Simulation summary

potassium zinc phosphide K4ZnP2 (space group R-3m, no. 166), (11-20)-oriented surface, t_film = 14.1 Å by HSE06@PBE => electron affinity 2.16 eV
TaWMo (space group I4mm), (100) surface, 7.9 Å film by DFT (PBEsol) => surface energy 3.95 J/m²
HfTi3Si8 (space group C222), Ge substituting for Si (next to 5 Si and 5 Ti), 1 in 24 by DFT (PBEsol) => density of states within about 0.4 eV of the Fermi level 0.361 states/eV per atom
As1 Br1 Pd1 (space group P212121, no. 19) by DFT (PBE) => density of states within about 0.4 eV of the Fermi level 0.420 states/eV per atom
potassium fluoride KF (space group Fm-3m, no. 225), (110)-oriented surface, t_film = 20.6 Å by DFT (PBEsol) => ionization energy 5.64 eV; vs measured: KF (Fm-3m): ionisation energy 10.44 eV (photoelectric threshold)
beta-Si3N4, cerium-for-silicon substitution, 1/12 substitution by TPSS => calculated widest gap near the Fermi level 1.215 eV, calculated gap between filled and empty levels 1.215 eV; vs measured: undoped Si3N4 (cubic spinel, Fd-3m): band gap 4.8 eV (powder, soft X-ray absorption and emission spectroscopy)
copper thallium sulfide Cu2TlS2 (space group I4/mmm, no. 139), (101)-oriented surface, t_film = 7.1 Å by WC => work function 5.29 eV
intermetallic InBi (space group P4/nmm, no. 129) by DFT (PBEsol) => lattice constant a 4.888 Å, lattice constant c 4.865 Å, density 9.252 g/cm³, mean distance to the nearest neighbour 3.120 Å, shortest distance between two atoms 3.120 Å; vs measured: a = 5.015, c = 4.781 Å
thallium strontium lead iodide Tl2SrPbI6 (space group C2/m, no. 12) by DFT (r2SCAN) => volume 43.0 Å³ per atom
YNi5 (space group P6/mmm), Hf substituting for Y, 1 in 6 by DFT (r2SCAN) => density of states within about 0.4 eV of the Fermi level 0.877 states/eV per atom, spin polarisation near the Fermi level -44.69 %, largest spin moment on one atom 0.436 μB
zinc-blende GaAs by Tersoff (force field) => volume 22.6 Å³ per atom; vs measured: volume 22.59 Å³/atom (diffraction)
indium gallium sulfide InGa3S4 (space group P3m1, no. 156), neutral sulfur monovacancy (site 4 of 4), 32-atom supercell, referenced to the pure elements by MACE-MPA-0+D3(BJ) (machine-learned potential) => formation energy 2.00 eV